compound, symmetry, case, method, remark, result, experimental value
CdAlSbTe, R3m, -, HSEsol, -, "electronic permittivity 8.70; lowest optical vibration at Γ 40 cm⁻¹; highest vibration at Γ, with the longitudinal shift 327 cm⁻¹", -
Ti4ZnN2, Cmcm, -, r²SCAN, -, shear modulus 124 GPa; Young's modulus 307 GPa, -
Sc7Ru2Te2, Imm2, temperature: 300, Boltzmann equation in PBEsol, "without scattering by electrons; metallic, and in good metals electrons carry most of the heat; the lattice part leaves out scattering by electrons, so may be too high", mean lattice thermal conductivity at 300 K by the Boltzmann equation in PBEsol 2.07 W/(m K); lattice thermal conductivity in its worst direction at 300 K by the Boltzmann equation in PBEsol 1.85 W/(m K); ratio of the best direction's lattice thermal conductivity to the worst's at 300 K by the Boltzmann equation in PBEsol 1.26, -
Hg3Te2Br2, I213, -, HSE, -, theoretical least direct gap 2.66 eV, band gap = 2.5 eV
SrSiN2, P21/c, "temperature: 300, mass of: Sr, mass: 137.3", "Boltzmann equation in r²SCAN, with Sr's mass set to 137.3", -, "mean lattice thermal conductivity at 300 K by the Boltzmann equation in r2SCAN, with one element's mass changed 3.95 W/(m K); lattice thermal conductivity in its best direction at 300 K by the Boltzmann equation in r2SCAN, with one element's mass changed 5.15 W/(m K); lattice thermal conductivity in its worst direction at 300 K by the Boltzmann equation in r2SCAN, with one element's mass changed 2.60 W/(m K); ratio of the best direction's lattice thermal conductivity to the worst's at 300 K by the Boltzmann equation in r2SCAN, with one element's mass changed 1.98; mean lattice thermal conductivity with one isotope of each element at 300 K by the Boltzmann equation in r2SCAN, with one element's mass changed 3.97 W/(m K); mean width of the phonons, as a share of their frequency, at 300 K by the Boltzmann equation in r2SCAN, with one element's mass changed 1.93 %", -
τ-manganese aluminum, P4/mmm, -, r²SCAN+DMFT at 600 K with a fixed double counting, -, resistivity's change with a tenth of the assumed scattering rate 7 %; paramagnet's power factor at 600 K by DMFT 0.0 μW/(cm K²); paramagnet's electronic thermal conductivity at 600 K by DMFT 9.6 W/(m K), -
FeVO4, Cmcm, -, r²SCAN+U, -, volume 11.9 Å³ per atom, volume = 11.86 Å³/atom (diffraction)
Ba2YFe3O8, P4/mmm, -, r²SCAN+U, -, largest atomic moment 3.85 μB; magnetisation 0.00 T; lead of parallel spins over the best other order -252 meV per magnetic atom, "ordered moment = 3.8 μB (for Fe, 10 K, neutron diffraction)"
zincblende cadmium selenide, F-43m, temperature: 300, HSE, -, lattice thermal conductivity in its best direction at 300 K by the Boltzmann equation in HSE06 10.28 W/(m K); mean lattice thermal conductivity with one isotope of each element at 300 K by the Boltzmann equation in HSE06 10.58 W/(m K); share of the heat-carrying phonons' scattering that is by four-phonon collisions at 300 K by the Boltzmann equation in HSE06 31.0 %; free path beyond which half of the heat is carried at 300 K by the Boltzmann equation in HSE06 253.1 nm; lattice thermal conductivity along a at 300 K by the Boltzmann equation in HSE06 10.28 W/(m K); lattice thermal conductivity along b at 300 K by the Boltzmann equation in HSE06 10.28 W/(m K), "CdSe (hexagonal, point group 6mm, P63mc): thermal conductivity = 6.2 W/(m K) (single crystal, in the basal plane, 293 K)"
RbGe3As3, Pnma, -, HSE, -, theoretical band gap 1.58 eV, -
geikielite (magnesium metatitanate), R-3, -, HSE, -, theoretical band gap 5.31 eV, band gap = 3.7 eV (298 K)
Co3Pt8, C2/m, (113) surface plane, r²SCAN, -, surface energy 1.74 J/m², -
Mg2PtO4, Imma, -, the Bethe-Salpeter equation (on r²SCAN's bands), -, binding energy of the lowest singlet exciton by the Bethe-Salpeter equation 0.845 eV; height of the lowest singlet exciton above the lowest triplet 463.8 meV; separation of the lowest singlet from the first that isn't dark 671 meV, -
LiScS2, R-3m, -, Boltzmann equation in r²SCAN, -, "share of the lattice thermal conductivity that is tunnelling between modes at 300 K by the Boltzmann equation in r2SCAN 4.00 %; ratio of the best direction's lattice thermal conductivity to the worst's at 300 K by the Boltzmann equation in r2SCAN 2.78; lattice thermal conductivity in its worst direction at 300 K by the Boltzmann equation in r2SCAN 2.46 W/(m K); mean width of the phonons, as a share of their frequency, at 300 K by the Boltzmann equation in r2SCAN 5.40 %; mean lattice thermal conductivity at 300 K by the Boltzmann equation in r2SCAN 5.38 W/(m K); mean lattice thermal conductivity in r2SCAN at 300 K in grains of 20 nm 3.1 W/(m K)", -
ReP3, Pnma, -, r²SCAN, -, net magnetic moment 0.00 μB per atom, -
B1 calcium telluride, -, -, perturbation theory (r²SCAN), -, "electronic permittivity, as AMSET was given it 5.9", -
ordered Cd0.2Zn0.8Se, I-4m2, "wavelength: 580, thickness: 500, diameter: 5, bias: 0, gap: G0W0, bands: semilocal", "G0W0@r²SCAN, with r²SCAN's spin-orbit correction", -, theoretical band gap in the photodiode 2.19 eV, -
Cu3TaTe3S, R3m, -, "a learned potential, harmonic, on a structure that the potential relaxed and DFT didn't", -, "lowest optical phonon at Γ (negative if imaginary) by a learned potential 59 cm⁻¹; highest phonon at Γ without the LO shift by a learned potential 395 cm⁻¹; lowest phonon among the waves that double the cell (negative if imaginary) by a learned potential 34 cm⁻¹; most imaginary phonon (negative, or 0 if there is none) by a learned potential 0 cm⁻¹; top of the phonon spectrum by a learned potential 401 cm⁻¹; mean phonon frequency by a learned potential 151 cm⁻¹", -
Y3MgAl, Cmcm, -, r²SCAN, -, largest atomic moment 0.30 μB; magnetisation 0.00 T; size of the spin polarisation at Fermi level 0.00 %; lead of parallel spins over the best other order -18 meV per magnetic atom, -
AgBiO2, P21/m, -, r²SCAN+rVV10, -, formation energy -0.88 eV per atom, -
Mg2Mo3O8, P63mc, -, r²SCAN+U, -, net magnetic moment 0.00 μB per atom, -
Be4WO7, F-43m, -, r²SCAN, -, net magnetic moment 0.00 μB per atom, -
Sr3Cu4Ge4, Immm, -, r²SCAN, -, resistivity at 300 K of a square wire 8 nm wide in r2SCAN 37.5 μΩ cm, -
Y3In5, Cmcm, -, r²SCAN, -, density 6.77 g/cm³; energy above competing phases -28 meV/atom; cohesive energy 3.66 eV/atom; states at Fermi level 0.48 per eV per atom, -